DFT results

Within DFT-r2SCAN, CuMg4O5 [I4/mmm, no. 139] is found to have a shear modulus of 115 GPa and a modulus of elasticity in tension of 283 GPa.
Within DFT-r2SCAN, Li3BaGe2 [C2/m] is found to have a shear modulus of 18 GPa and a modulus of elasticity in tension of 45 GPa.
Within DFT-r2SCAN, Au7PS6 [P2_13, no. 198] is found to have a shear modulus of 3 GPa and a modulus of elasticity in tension of 8 GPa.
Hf7Se [Fm-3m, no. 225] was studied in DFT-r2SCAN, where its shear modulus equals 46 GPa and its modulus of elasticity in tension equals 121 GPa.
YRh2 [P6_3/mmc, no. 194] was studied in r2SCAN+rVV10, where its shear modulus equals 58 GPa and its modulus of elasticity in tension equals 156 GPa.
Li2Ba3In5 [P4/mbm, no. 127] was studied in DFT-r2SCAN, where its shear modulus equals 16 GPa and its modulus of elasticity in tension equals 41 GPa.
Within r2SCAN+rVV10, LiRhTe2 [P-3m1] is found to have a shear modulus of 32 GPa and a modulus of elasticity in tension of 79 GPa.
Within r2SCAN+rVV10, Cs2KSb2Br9 [P-3m1, no. 164] is found to have a shear modulus of 8 GPa and a modulus of elasticity in tension of 20 GPa.
Within DFT-r2SCAN, Pt2CuAl [P4/mmm, no. 123] is found to have a shear modulus of 92 GPa and a modulus of elasticity in tension of 242 GPa.
Hf5Ge4 [Pnma, no. 62] was studied in DFT-r2SCAN, where its shear modulus equals 80 GPa and its modulus of elasticity in tension equals 200 GPa.
Within DFT-r2SCAN, GdPdCd [P-62m] is found to have a shear modulus of 27 GPa and a modulus of elasticity in tension of 72 GPa.
Within r2SCAN+rVV10, half-Heusler TiNiSn [F-43m] is found to have a shear modulus of 78 GPa and a modulus of elasticity in tension of 198 GPa. In experiments on TiNiSn (F-43m), the shear modulus is 67.5 GPa (half-Heusler, isotropic polycrystal, printed as c44, RUS) and the Young's modulus is 171.6 GPa.
Within DFT (LDA), Hf2Ga3C4 [P6_3/mmc, no. 194] is found to have a shear modulus of 145 GPa and a modulus of elasticity in tension of 351 GPa.
Gd3CuO6 [Ia-3] was studied in r2SCAN+rVV10, where its shear modulus equals 46 GPa and its modulus of elasticity in tension equals 125 GPa.
Within DFT-r2SCAN, Lu4SnN3 [P6_3/mmc, no. 194] is found to have a shear modulus of 102 GPa and a modulus of elasticity in tension of 247 GPa.
Within r2SCAN+rVV10, Y4OsTe [Pnma] is found to have a shear modulus of 33 GPa and a modulus of elasticity in tension of 84 GPa.
Within DFT-r2SCAN, V6AuAl [Pm-3] is found to have a shear modulus of 77 GPa and a modulus of elasticity in tension of 196 GPa.
Within r2SCAN+rVV10, Mg2SeS [R-3m] is found to have a shear modulus of 53 GPa and a modulus of elasticity in tension of 128 GPa.
CaSnSe2 [P4/mmm] was studied in r2SCAN+rVV10, where its shear modulus equals 31 GPa and its modulus of elasticity in tension equals 79 GPa.
Sr2Pd2Si [C2/c] was studied in r2SCAN+rVV10, where its shear modulus equals 25 GPa and its modulus of elasticity in tension equals 66 GPa.
Hf3Ge2 [P4/mbm, no. 127] was studied in r2SCAN+rVV10, where its shear modulus equals 96 GPa and its modulus of elasticity in tension equals 236 GPa.
Ge3Te4 [R-3m] was studied in DFT-r2SCAN, where its shear modulus equals 4 GPa and its modulus of elasticity in tension equals 12 GPa.
Within DFT-r2SCAN, Bi5TiNbWO15 [Cc] is found to have a shear modulus of 51 GPa and a modulus of elasticity in tension of 121 GPa.
Within r2SCAN+rVV10, InSb3Se6 [R3m, no. 160] is found to have a shear modulus of 17 GPa and a modulus of elasticity in tension of 45 GPa.
Within r2SCAN+rVV10, RbGe3As3 [Pnma, no. 62] is found to have a shear modulus of 19 GPa and a modulus of elasticity in tension of 45 GPa.
SmRh2Zn3 [P6/mmm, no. 191] was studied in r2SCAN+rVV10, where its shear modulus equals 48 GPa and its modulus of elasticity in tension equals 129 GPa.
Within DFT-r2SCAN, potassium tetraperoxotantalate [I-42m, no. 121] is found to have a shear modulus of 19 GPa and a modulus of elasticity in tension of 48 GPa.
HfZr3O [R3, no. 146] was studied in r2SCAN+rVV10, where its shear modulus equals 68 GPa and its modulus of elasticity in tension equals 176 GPa.
Within r2SCAN+rVV10, Al2O3 [Cc] is found to have a shear modulus of 35 GPa and a modulus of elasticity in tension of 92 GPa. Experiment gives Al2O3 (α (corundum), R-3c) a shear modulus of 159 GPa (ceramic, 99.9% pure). Experiment gives Al2O3 (α, R-3c) a Young's modulus of 380 GPa.
La5InTe4 [I4/m, no. 87] was studied in r2SCAN+rVV10, where its shear modulus equals 28 GPa and its modulus of elasticity in tension equals 73 GPa.
Within DFT-r2SCAN, NbMo3 [Fm-3m, no. 225] is found to have a shear modulus of 107 GPa and a modulus of elasticity in tension of 280 GPa.
Na9ScMo6O24 [R-3, no. 148] was studied in DFT-r2SCAN, where its shear modulus equals 16 GPa and its modulus of elasticity in tension equals 41 GPa.